DFT results

DFT (r2SCAN) predicts that B4MoOs [Pmma] has a net magnetization of 0.00 μ_B/atom.

G₀W₀@HSE06 with spin-orbit coupling predicts that Bi4Cd2I2O7 [P2_1] (start: HSE06) has a computed bandgap energy of 3.28 eV.

r²SCAN+rVV10 gives Cs2Se2Te [Cmc2_1] a density of 4.76 g cm⁻³, an energy relative to competing phases of -58 meV atom⁻¹ and an E_coh per atom of 2.93 eV per atom.

r²SCAN+rVV10 gives IIrTe [Pmmn] a cell volume per atom of 28.6 Å³ per atom.

DFT (r2SCAN) gives AlCd2Li2P3 [Imm2] a density of 3.87 g cm⁻³, an energy relative to competing phases of 23 meV atom⁻¹ and an E_coh per atom of 2.97 eV per atom.

DD-r²SCANH with spin-orbit coupling gives beta-tellurium dioxide a computed bandgap energy of 3.87 eV. In the lab, TeO2 (Pbca) shows an optical gap of 3.7 eV (optical absorption).

DFT (r2SCAN) predicts that ErP2Ru2 [I4/mmm] (remark: 4f moments left out) has a net magnetization of 0.00 μ_B/atom.

PBE, from the optical spectrum predicts that SrSn2Bi [P4/mmm] (wavelength: 633, thickness: 10) has an ωp,intra of 6.57 eV.

hybrid DFT (HSE06) gives NaO3RbSi [Aea2] a computed Eg^dir of 5.19 eV.

Boltzmann equation in PET-OMat (on a structure that the potential relaxed and DFT didn't) gives AsLuOZn [P4/nmm] (temperature: 300) a phonon MFP at 50% of cumulative κL at room temperature from the Boltzmann transport equation with an MLIP of 6.5 nm.

r²SCAN+rVV10 gives AuKTe2 [P4/mbm] a density of 6.24 g cm⁻³, an energy relative to competing phases of -15 meV atom⁻¹ and an E_coh per atom of 3.02 eV per atom.

DFT (r2SCAN) gives AlNbO3 [P-6m2] a computed Eg^dir of 1.89 eV.

DFT (PBEsol) predicts that ScTc2Ti [Fm-3m] has a formation energy per atom of -0.23 eV per atom.

hybrid DFT (HSE06) predicts that brannerite-type zinc metavanadate [C2/m] has a computed Eg^dir of 3.85 eV. In the lab, ZnV2O6 (C2/m) shows a smallest direct gap of 2.6 eV (powder, diffuse reflectance).

r²SCAN+rVV10 predicts that scandium oxysulfide (Sc2O2S) [P6_3/mmc] has a net magnetization of 0.00 μ_B/atom.

r²SCAN+rVV10, for the best-conducting or the mean polarisation gives Na2MgHgP [P4/nmm] a lowest plasmon energy ħω_p (highest-conductivity or averaged polarization) of 1.57 eV.

DFT (r2SCAN) gives Fe3Rh [Fm-3m] a computed bandgap energy of 0.00 eV.

r²SCAN+rVV10 gives ClO6TaTe2 [P-1] a density of 5.63 g cm⁻³, an energy relative to competing phases of 11 meV atom⁻¹ and an E_coh per atom of 4.97 eV per atom.

DFT (r2SCAN) gives Al2HfZn [P4_2/mmc] a formation energy per atom of -0.42 eV per atom.

DFT (PBEsol) predicts that BaHf2N3 [I4/mmm] has a density of 9.56 g cm⁻³ and an electronic DOS g(EF) of 0.51 per eV per atom.

DFT (r2SCAN) predicts that CsDyS4Si [P2_12_12_1] has a density of 3.95 g cm⁻³ and an energy relative to competing phases of -43 meV atom⁻¹. In experiments on CsDyS4Si (orthorhombic), the density is 4.012 g/cm³ (X-ray density).

DFT (r2SCAN) predicts that AsMgRu [P4/nmm] has a formation energy per atom of -0.46 eV per atom.

DD-r²SCANH with spin-orbit coupling gives Ag2MgF4 [I4/mmm] an excess of the smallest direct bandgap over the fundamental bandgap at the DD-r2SCANH level of 0.25 eV.

DFT (r2SCAN) predicts that NaSCN [Pnma] (remark: without LO-TO splitting) has a highest optical phonon frequency at Γ of 2112 cm-1.